Q: What does DD-r2SCANH give for C12A7 in I-4 (at the r2SCAN geometry)?
A: The computed band gap is 4.93 eV.
Measurements on Ca12Al14O33 (I-43d) find a band gap of 7.0 eV (stoichiometric insulating C12A7, approximate).

Q: What does MS2 give for HoAu3 in Pmmn?
A: The volume is 18.8 Å³/atom.
Measurements on it find a volume of 19.13 Å³/atom (diffraction).

Task: estimate the r2SCAN+rVV10 result for gallium phosphide.
Answer: cohesive energy 3.80 eV per atom
In the lab, it shows a cohesive energy of 3.56 eV per atom (bulk 3D crystal).

Task: estimate the PBE+D3 result for type-II clathrate Na3Si17.
Answer: energy of formation -0.02 eV/atom

Q: What does r²SCAN give for wurtz-stannite AgCd2GaS4?
A: The cohesive energy is 3.17 eV per atom.

Task: estimate the GGA-PBE result for monoclinic sodium aluminum fluoride.
Answer: computed band gap 6.70 eV

Q: What does DFT-LDA give for corundum-type Mg4O9Ta2 in P-3c1?
A: The highest phonon at Γ with LO-TO splitting is 819 cm⁻¹.

Q: What does r2SCAN-L give for heazlewoodite (trinickel disulfide)?
A: The spin moment of Ni is 0.00 μB.